Within DFT-HSE06, high-temperature BaSiO3 (+1.2% biaxial strain in the (001) plane) is found to have a calculated electronic band gap of 6.34 eV.
Within vdW-DF-C09, LaPdInGa2 (Imm2) is found to have a calculated electronic band gap of 0.00 eV.
Ta4IrCu3 (Pmmm) (+1.5% uniaxial strain along [010]) was studied in DFT-HSE06, where its calculated electronic band gap equals 0.00 eV.
Within rVV10, NiTe2 (Cmcm) is found to have a calculated electronic band gap of 0.00 eV. As measured, NiTe2 (P-3m1) has a band gap of 0 eV (a metal, no gap).
AlN (Fm-3m) was studied in MN12-L, where its calculated electronic band gap equals 6.48 eV. Measurements on AlN (hexagonal) find a band gap of 6.2 eV (300 K, direct).
PtCu3 (Pmm2) (-1% uniaxial strain along [010]) was studied in DFT-r2SCAN, where its calculated electronic band gap equals 0.00 eV. Experimentally, unstrained PtCu3 (disordered fcc (A1), Fm-3m) has a band gap of 0 eV (metallic, no gap).
Ca2ScFe3O8 (Cm) was studied in DFT-r2SCAN, where its calculated electronic band gap equals 0.17 eV.
Within PBEsol+D3(BJ), ordered GaAs0.75Sb0.25 (P-4m2) (on the lattice of In4As3Sb) is found to have a calculated electronic band gap of 0.00 eV. In the lab, GaAs0.75Sb0.25 (alloy, F-43m) shows a band gap of 1.08 eV (film, 300 K, photoemission).
LaCmBr3Cl3 (P-6) (-1.5% uniaxial strain along [11-20]) was studied in DFT-PBEsol, where its calculated electronic band gap equals 2.55 eV.
BaPbSn2O6 (Amm2) (+1% biaxial strain in the (001) plane) was studied in HSE06@PBE, where its calculated electronic band gap equals 2.18 eV.
HfPt6Ge6 (P6/mmm) (on the lattice of HfCo6Ge6) was studied in MS0, where its calculated electronic band gap equals 0.00 eV.
Within r2SCAN+rVV10, VCu6In (P4/mmm) (remark: not the ground state) is found to have a calculated electronic band gap of 0.00 eV.